Calculated properties

| compound | space group | case | measured | functional | result |
|---|---|---|---|---|---|
| rhombohedral MgSc2HfO6 | R3, #146 | - | - | RPA@r2SCAN | energy of formation -3.63 eV/atom |
| Rh2O3(II)-type In2O3 | - | under uniaxial strain of -0.75% in the [010] direction | unstrained In2O3 (Ia-3): optical gap = 3.7 eV (roughly, the onset of strong absorption, above a weak onset, at an unstated temperature) | sX-LDA | calculated smallest direct gap 2.318 eV |